DFT results

When Nb3V2N5 [R-3m] (under an applied pressure of 2 GPa) is calculated with PBEsol, the atomic volume is 9.6 A^3/atom.

When 2H-silicon carbide is calculated with PET-MAD-S 1.6 (machine-learned potential), the atomic volume is 10.4 A^3/atom. Experiment gives it a volume of 10.34 Å³/atom (diffraction).